crystal & symmetry & system & theory & calculated band-gap energy [eV] & experiment \\
\hline
calcite-type indium(III) borate & R-3c & - & HSE06@PBE & 4.62 & band gap = 5.4 eV (powder) \\
ZrSi$_3$S$_8$ & C2/m & - & DFT-LDA & 0.00 & - \\
MgMoIr2 & P4/mmm & - & LAK & 0.00 & - \\
HgZn4S2Se3 & R3m & -1.6% biaxial strain in the (10-10) plane & HSE06 hybrid DFT & 1.87 & - \\
AgPtB & P-3m1 & -3% uniaxial strain along [11-20], other dimensions held & DFT-LDA & 0.00 & - \\
ordered ZnGeP$_{0.5}$As$_{1.5}$ & C2 & - & HSE06 hybrid DFT & 1.33 & - \\
TiNi$_4$Al$_5$ & P4/mmm & -2% biaxial strain in the (001) plane & optB88-vdW & 0.00 & - \\
CaRh$_3$Ga$_2$ & P6/mmm & - & DFT (PBEsol) & 0.00 & - \\